First-principles data

compound  space group  method  bulk modulus B [GPa]  experiment
HfNi2Cu  I-4m2  DFT-PBEsol  185  -
nickel monoaluminide  P213  DFT (r2SCAN)  170  NiAl (Pm-3m): bulk modulus 158 GPa
SrAl2O4  Pnma  rigid-ion Morse (force field)  140  -
FrAgCuPo2  I-4m2  hybrid DFT (HSE06)  21  -